DFT results

CdSiF6 (R-3); SG4; hole mass (harmonic mean over directions) 3.036 m_e; shear modulus (Hill average) 20.83 GPa; Young's modulus (Hill average) 46.39 GPa; elastic constant C11 42.87 GPa; elastic constant C12 -8.00 GPa
Ta2W5 (R-3m); EAM (force field); volume 16.4 Å³/atom
ordered ZnIn0.5Ga1.5O4 (R-3m); GGA-PBEsol; elastic constant C33 319.5 GPa; elastic constant C44 66.48 GPa; Poisson's ratio (Hill average) 0.310; longitudinal speed of sound in a polycrystal 6.574 km/s; transverse speed of sound in a polycrystal 3.448 km/s; elastic Debye temperature 517.2 K
Fe2CoGe (P4/mmm), under biaxial strain of +1% in the (100) plane, other dimensions fixed; r²SCAN; mean distance to the nearest neighbour 2.565 Å; shortest distance from Fe to its first shell of neighbours 2.565 Å; longest distance from Fe to its first shell of neighbours 2.631 Å
ScNaTe2 (P-3m1); HLE17; calculated smallest direct gap 1.385 eV
Zr8Co2CuNi (P422); PET-OMat-S (machine-learned potential); bulk modulus 104 GPa
Ta2AlC (R3m), on the lattice of V2AlC; GGA-PBEsol; resistivity from phonons at 300 K (in the basal plane) 5.266 μΩ cm; resistivity from phonons at 300 K (along c) 28.29 μΩ cm; electron-phonon coupling constant λ 0.227; electrons' mean free path at 300 K 18.03 nm [lab value: unstrained Ta2AlC (P63/mmc): resistivity = 25.6 μΩ cm (ceramic)]
Sr2AgO2Cl (R-3m); EV93; calculated band gap 3.32 eV
AgIr7 (P4/mmm); SevenNet-0 (machine-learned potential); lowest optical phonon at the zone centre (negative if imaginary) 38.07 cm⁻¹
CrFe4 (I4/mmm); PET-OMat-S (machine-learned potential); shear modulus (Hill average) 80.07 GPa; Young's modulus (Hill average) 202.1 GPa; elastic constant C11 198.0 GPa; elastic constant C12 103.2 GPa; elastic constant C13 113.4 GPa; elastic constant C33 220.3 GPa
WRu2Zn (Fm-3m), at 2.5 GPa; r²SCAN; volume 13.9 Å³/atom
PtNiGe2Si2 (R-3m); r2SCAN+SOC; calculated band gap 0.00 eV
Mg2Sc6N (Fm-3m); GGA-PBEsol; longitudinal speed of sound in a polycrystal 6.367 km/s; transverse speed of sound in a polycrystal 3.743 km/s; elastic Debye temperature 450.7 K
AlN (aluminum nitride) (P42/mnm), uniaxial strain ∥ [110]: -3%; r²SCAN; calculated smallest direct gap 4.582 eV [lab value: AlN (F-43m): smallest direct gap = 5.93 eV (film, spectroscopic ellipsometry)]
CsKRb2Li4Te4 (I4mm), -1.5% biaxial strain in the (001) plane; r²SCAN; strain normal to the (001) plane 1.459 %
Cs2TiCl4Br2 (C2/m); DD-RSH-CAM+SOC; calculated smallest direct gap 4.853 eV
MgCdZn2Te4 (P-4m2); r²SCAN; calculated smallest direct gap 1.710 eV
ZrNb2Mo3 (P4/mmm); HSE; calculated band gap 0.00 eV
ZnMn4S2Te3 (R3m); GGA-PBEsol; magnetic moment 1.90 μB/atom
Ca3N2 (calcium nitride) (P-3m1), -1.2% (10-10) biaxial strain; evGW@r2SCAN; calculated smallest direct gap 3.373 eV [lab value: unstrained Ca3N2 (α, anti-bixbyite, Ia-3): band gap = 1.55 eV]
ordered Cd0.75Hg0.25Se0.25Te0.75 (R3m); LDA; calculated band gap 0.00 eV
GaAl2P3 (C2221); HSE; calculated band gap 2.29 eV
LaPt2Cd2 (I4/mmm); r2SCAN+SOC; density of states within about 0.2 eV of the Fermi level 0.471 states/eV per atom
HgIn2Te4 (P-42m); HSE; formation energy -0.42 eV/atom